Computed values

When ordered Si₀.₅Ge₀.₅ (Ama2) (+1.6% uniaxial strain along [100]) is calculated with r2SCAN, the length of lattice vector a is 3.987 Å, the b-axis length is 11.03 Å, the c is 7.841 Å, the ρ is 3.881 g/cc, the nearest-neighbor distance averaged over all atoms is 2.383 Å and the smallest first-neighbour distance of silicon is 2.365 Å.
When ordered Ge₀.₈₇₅Si₀.₁₂₅ (P3m1) is calculated with PBEsol, the volume per atom is 22.5 Å3/atom.
When ordered MgSn₀.₅Ge₀.₅N₂ (Pc) is calculated with PBEsol, the calculated smallest valence-to-conduction band gap at the same k-point is 1.797 eV.
We ran LDA on Y₂Mn₂Se₇ (Fd-3m) (remark: not the ground state) and found that its calculated band gap Eg is 0.00 eV.
We ran LDA on MoSnHfSe₆ (P3m1) (remark: doubtful: it includes the strain energy of another functional's geometry) and found that its formation enthalpy is -0.63 eV/atom.
We ran WC on GeSiO4 (Cmmm) (+1.5% biaxial strain in the (001) plane) and found that its calculated band gap Eg is 2.70 eV.
We ran PBEsol on KTlCr₂F₆ (Fm-3m) (+1% biaxial strain in the (001) plane) and found that its volume per atom is 14.4 Å3/atom.
We ran PBE on ordered InTe₀.₂₅Se₀.₅S₀.₂₅ (Fmm2) (-2% biaxial strain in the (001) plane) and found that its strain energy is 4.041 meV per atom and its average in-plane stress (σxx + σyy)/2 (tensile > 0) is -1.105 GPa.
When Ta₃CN₂ (C2/m) is calculated with r2SCAN, the smallest first-neighbour distance of tantalum is 2.152 Å and the maximum first-shell Ta–neighbour separation r_max is 2.374 Å.
In experiments on WO3 (P21/c), the volume is 13.24 Å³/atom (diffraction). We ran PBE on monoclinic WO3 (P21/c) and found that its volume per atom is 14.4 Å3/atom.
We ran PET-OMat-S (machine-learned potential) on TiTa₂NbO₈ (Cmmm) and found that its modulus of rigidity (Hill average) is 87.91 GPa, its polycrystalline Young's modulus (Hill) is 231.0 GPa, its VRH Poisson's ratio is 0.314, its longitudinal wave speed cL in a polycrystal is 6.627 km s⁻¹, its S-wave velocity of the polycrystalline material is 3.454 km s⁻¹ and its elastic-constant Debye temperature TD is 504.8 K.
We ran LAK on RbTl₂Bi (Fm-3m) and found that its volume per atom is 38.5 Å3/atom.
We ran WC on a sheet of AgF and found that its mean density of states in a window of roughly ±0.2 eV centred on EF is 0.503 states/eV per atom.
When Sn2Ge3SiN8 (Pm) is calculated with GLLB-SC (remark: doubtful), the hole effective mass (harmonic mean over directions) is 1.893 m_0.
We ran revPBE+SOC on Pb₃Ge₂Sn (P3m1) and found that its formation enthalpy is 0.20 eV/atom.
When LiAlO₂ (P4₁2₁2) is calculated with PBEsol, the hole effective mass (harmonic mean over directions) is 2.511 m_0.